Calculated properties

In experiments on FeAu4 (alloy, Fm-3m), the saturation moment per atom is 0.52 μB (saturation magnetisation at 5 K). We ran r2SCAN meta-GGA on FeAu4 [I4/m, #87] and found that its largest atomic moment is 3.38 μB, its magnetisation is 0.00 T, its size of the spin polarisation at Fermi level is 0.00 % and its lead of parallel spins over the best other order is -22 meV per magnetic atom.